When a neutral Si vacancy (8-fold site) in Sr3Si5 (space group P31m) (48-atom cell) is calculated with DFT (PBEsol), the density of states within about 0.4 eV of the Fermi level is 0.341 states/eV per atom.
When a Ge_Si center (next to 6 Sc and 3 Zr) in Sc1 Si1 Zr1 (space group P31m) (1 in every 18 substituted) is calculated with r²SCAN+SOC, the substitution energy is -0.1 eV.
When Pb6 Se5 Te1 (space group P-3m1) is calculated with DFT (PBEsol), the volume is 29 Å³ per atom.
We ran DFT (PBEsol) on a Va_Ti^{0} center (site 6 of 7) in C1 Mo1 N3 Ti7 (space group Cm) (supercell of 36 atoms) and found that its density of states within about 0.4 eV of the Fermi level is 0.599 states/eV per atom.
We ran r²SCAN+D3(BJ)-ATM on CaScCu2Ga2 (space group P-3m1) and found that its computed band gap is 0.0 eV.
We ran HISS on a Sb_In center in Ga1 In1 O4 Zn1 (space group R3m) (1 in every 4 substituted) and found that its computed widest gap near the Fermi level is 2.209 eV and its computed gap between filled and empty levels is 2.209 eV. Measurements on undoped Ga1 In1 O4 Zn1 (phase not stated) find a band gap of 3.4 eV.
When the (101) Li1 S2 Y1 surface (space group I41/amd) (film 9.7 angstroms in thickness) is calculated with r2SCAN meta-GGA, the electron affinity is 3.3 eV.
When a Pd_Cu center in B2 Cu2 S3 Se1 (space group C2) (1 in every 8 substituted) is calculated with DFT-LDA (remark: doubtful: it includes the strain energy of another functional's geometry), the substitution energy is 1.0 eV.
When Ga2 Sr1 Te4 (space group Cccm) is calculated with HSE06 hybrid DFT, the computed band gap is 1.2 eV. Experiment gives Ga2 Sr1 Te4 (I4/mcm) a band gap of 0.93 eV (powder, 295 K, diffuse reflectance).
When an Al_Fe center (site 2 of 2) in Fe6 Ge1 Mn1 (space group P-6m2) (1 in every 18 substituted) is calculated with DFT (PBEsol) (remark: doubtful), the substitution energy is -0.3 eV.
When the (100) surface of InAu3Sn (space group Pmmn) (7.4 Å film) is calculated with r2SCAN meta-GGA, the mean distance to the nearest neighbour is 2.767 Å, the distance between the film's outermost nuclei is 6.167 Å and the shortest distance between two atoms is 2.742 Å.
When the (110) Ag2 Al2 Co1 surface (space group I4mm) (film 14.6 angstroms in thickness) is calculated with r²SCAN+rVV10, the work function is 4.7 eV.
We ran HISS on the (11-20) Ga4 Mg1 Sr1 surface (space group P-6m2) (film 6.6 angstroms in thickness) and found that its computed band gap is 0.0 eV.
When a Va_S^{0} center (site 3 of 6) in Mo3 S6 Se2 V1 (space group P3m1) (36-atom supercell, referenced to the pure elements) is calculated with vdW-DF2 (remark: doubtful: it includes the strain energy of another functional's geometry), the formation energy is 2.4 eV.
When the (110) Hf2 In1 Mn1 surface (space group P4/mmm) (film 4.4 angstroms in thickness) is calculated with DFT-LDA, the work function is 4.0 eV.
We ran r2SCAN meta-GGA on a N_O center (6-fold site) in orthorhombic La2CoO4 (space group Cmce) (1 in every 16 substituted) and found that its density of states within about 0.4 eV of the Fermi level is 0.107 states/eV per atom, its spin polarisation near the Fermi level is -77.22 % and its largest spin moment on one atom is 2.413 μB.